How well do first-principles methods describe Cs2CuNbSe4 (Fddd)?

Volume. Experiment gives 33.39 Å³/atom (293 K, diffraction). Calculations give 32.78 Å³/atom with revPBE+D3, 30.55 Å³/atom with DFT (LDA), 33.13 Å³/atom with r2SCAN+D3, 34.46 Å³/atom with DFT-r2SCAN, 32.93 Å³/atom with r2SCAN+rVV10, 33.35 Å³/atom with optB88-vdW, 32.41 Å³/atom with SevenNet-l3i5+D3(BJ) (machine-learned potential), 35.15 Å³/atom with DFT-HSE06, 35.05 Å³/atom with PBE0, 34.43 Å³/atom with r2SCAN0, 32.51 Å³/atom with DFT-PBEsol, 35.64 Å³/atom with DFT-PBE, 34.35 Å³/atom with AM05 and 34.72 Å³/atom with r2SCAN-L.